With DD-r²SCANH, we obtain for Sc₂O₃ in Pbcn a theoretical band gap of 6.2 eV. In the lab, Sc2O3 (Ia-3) shows a band gap of 6.0 eV (approximate).
With r²SCAN, we obtain for Pa2Ru4ZnSn in P4/mmm a theoretical band gap of 0.0 eV.
Calculations on AgTaTeO₆ in Imma with r²SCAN yield a theoretical band gap of 2.4 eV.
With HSE, we obtain for Bi₃AsTe₃ in P2₁/m (remark: without spin-orbit coupling) a theoretical band gap of 0.4 eV.
Calculations on Al₄SiO₈ in C2/m with DD-r²SCANH yield a theoretical band gap of 8.8 eV. When Al4SiO8 (mullite, Pbam) is measured, the band gap is 7.7 eV (single crystal, 2:1-mullite).
Calculations on TlGaO₂ in C2 with HSE yield a theoretical band gap of 3.1 eV.
Calculations on CaGeO₃ in R3̄ with HSE yield a theoretical band gap of 5.7 eV.
Calculations on Ta2N in P42/mnm with r²SCAN yield a theoretical band gap of 0.0 eV. In the lab, Ta2N (phase not stated) shows a band gap of 0 eV (metallic, no gap).
Calculations on ZrNb₃In₂C₂ in P3m1 with r²SCAN yield a theoretical band gap of 0.0 eV.
Calculations on Li3NbO4 in Pmn21 with r²SCAN yield a theoretical band gap of 5.8 eV.
Calculations on AgGa2Si2AsP4 in C2 with HSE yield a theoretical band gap of 1.2 eV.
Calculations on CsIrTaO₆ in Imma with HSE yield a theoretical band gap of 1.4 eV.
Calculations on MgBe2Si2 in P-3m1 with r²SCAN+rVV10 yield a theoretical band gap of 0.0 eV.
Calculations on Cu2ZnO2 in P41212 with HSE yield a theoretical band gap of 1.8 eV.
With r²SCAN, we obtain for LiCuO in I4/mmm a theoretical band gap of 1.5 eV.
Calculations on 27R-SiC in R3m with r²SCANh yield a theoretical band gap of 3.0 eV. When SiC (6H, P63mc) is measured, the band gap is 3.03 eV (0 K, indirect).
Calculations on Lu₂BeO₄ in Pnma with r²SCAN yield a theoretical band gap of 4.4 eV.
With r²SCAN, we obtain for Hf₅VC₆ in C2/m a theoretical band gap of 0.0 eV.
Calculations on RbBiO₃ in Pm3̄m with r²SCAN yield a theoretical band gap of 0.0 eV.
With HSE, we obtain for V₂O₅ in Pnma a theoretical band gap of 3.6 eV. As measured, V2O5 (Pmmn) has a band gap of 2.23 eV.
With r²SCAN+rVV10, we obtain for Y3BiMgSe3 in Pm-3m a theoretical band gap of 0.0 eV.
With HSE, we obtain for MnRh2O4 in Fd-3m a theoretical band gap of 2.8 eV.
With HSE, we obtain for ordered Tl₂Cd₀.₇₅Zn₂.₂₅Te₄ in P2 a theoretical band gap of 1.2 eV.
With r²SCANh, we obtain for LaAgTi₂O₆ in Cmmm a theoretical band gap of 3.1 eV.
Calculations on Sr₂AgO₃ in Cmcm with HSE yield a theoretical band gap of 1.9 eV.
Calculations on Ag₂SeO₃ in P2₁/c with DD-RSH-CAM with spin-orbit coupling yield a theoretical band gap of 4.5 eV. Measurements on Ag2SeO3 (P21/c) find a band gap of 3.72 eV (powder, diffuse reflectance).
With HSE, we obtain for NaGaSi₇P₂ in P2₁/m a theoretical band gap of 1.1 eV.
Calculations on BN in F-43m with GW (G0W0 from r²SCAN) yield a theoretical band gap of 6.6 eV. In the lab, it shows a band gap of 6.4 eV (zincblende, 300 K, indirect).
With vdW-DF-cx, we obtain for TlNbI₃Br₃ in R3 a theoretical band gap of 0.9 eV.
Calculations on Cd3Se4 in C222 with r²SCAN+rVV10 yield a theoretical band gap of 0.0 eV.
Calculations on ordered K₀.₅Na₂.₅VOS₃ in P2₁ with HSE yield a theoretical band gap of 2.9 eV.
With HSE, we obtain for 2H-MoS2 in P63/mmc a theoretical band gap of 1.4 eV.